Simulation summary

[r²SCAN+rVV10] B2 MnRh, (110)-plane biaxial strain: +0.8%: mean atomic volume = 13.8 Å^3/atom [lab value: unstrained MnRh (Pm-3m): volume 14.10 Å³/atom (diffraction)]
[LDA] Be2ZnHgS4 in P-42m: mean atomic volume = 17.3 Å^3/atom
[MACE-MPA-0 (machine-learned potential)] In5P4Sb in Imm2: mean atomic volume = 28.2 Å^3/atom
[PBEsol] Ba2Fe2Rh2BiAs3 in C2: mean atomic volume = 21.2 Å^3/atom
[PBEsol] KNaTa2O6 in Fm-3m: mean atomic volume = 12.5 Å^3/atom
[r²SCAN+SOC] Ca2Tl3Al in Cm: mean atomic volume = 26.7 Å^3/atom
[r²SCAN+D3(BJ)-ATM] Nb5In in P4/mmm: mean atomic volume = 18.4 Å^3/atom
[r2SCAN] HfPdCuIn in F-43m, (110)-plane biaxial strain: +4.5%: mean atomic volume = 17.6 Å^3/atom